Calculated properties

- Y-124 (Y-124): r2SCAN+U spin moment of Cu 0.58 μB
- beryl (Be3Al2Si6O18): r2SCAN0 (remark: of the electrons alone, at long wavelengths) refractive index 1.53, birefringence 0.00171 [observed: refractive index = 1.579 (beryl, at 589 nm), size of the birefringence = 0.006 (beryl, at 589 nm, uniaxial negative)]
- rock-salt rubidium fluoride: MS2 longitudinal speed of sound 3.52 km/s, transverse speed of sound 1.93 km/s, Debye temperature 225 K [observed: longitudinal speed of sound = 3.416 km/s (rock salt, 295 K, Hill average of single-crystal constants, ultrasonic pulse), transverse speed of sound = 1.828 km/s (rock salt, 295 K, Hill average of single-crystal constants, ultrasonic pulse), Debye temperature = 212 K (NaCl structure, 298 K, from elastic constants, from room-temperature elastic constants)]
- cubic perovskite rubidium calcium fluoride: r2SCAN computed least direct gap 7.58 eV [observed: band gap = 10.8 eV (perovskite, impurity luminescence excitation spectrum)]
- tetragonal Ag2Gd (#139): vdW-DF3-opt2 (remark: in its own antiferromagnetic order) net moment 0.0 μB per atom
- uvarovite (Ca3Cr2O12Si3): PBEsol isotropic shear modulus 88.5 GPa, isotropic Young's modulus 223 GPa, isotropic Poisson's ratio 0.261, elastic constant C11 294 GPa, elastic constant C12 86.2 GPa, elastic constant C13 86.2 GPa [observed: shear modulus = 92 GPa (uvarovite garnet), C11 = 304 GPa (uvarovite, garnet, single crystal, 298 K), C12 = 91 GPa (uvarovite, garnet, single crystal, 298 K)]
- monoclinic AsCu4KS4 (#4): B3LYP (remark: it relaxed far from the starting structure) computed band gap 3.0 eV
- orthorhombic BaIn2La2Se7 (#55): HSE06 volume 28 Å³ per atom
- cubic barium stannate (#221): LDA computed band gap 1.1 eV [observed: band gap = 2.99 eV (cubic perovskite, single crystal, 300 K, optical absorption)]
- alpha-manganese molybdate: rVV10 energy of formation -2.0 eV per atom [observed: formation enthalpy = -284.8 kcal/mol (298 K, solution calorimetry)]
- tetragonal Br5CsPb2 (#140), at the r2SCAN+rVV10 geometry: evGW0 computed least direct gap 5.20 eV
- triclinic Nb2S11Tl4 (#2): BLYP (remark: it relaxed far from the starting structure) volume 33 Å³ per atom [observed: volume = 25.44 Å³/atom (diffraction)]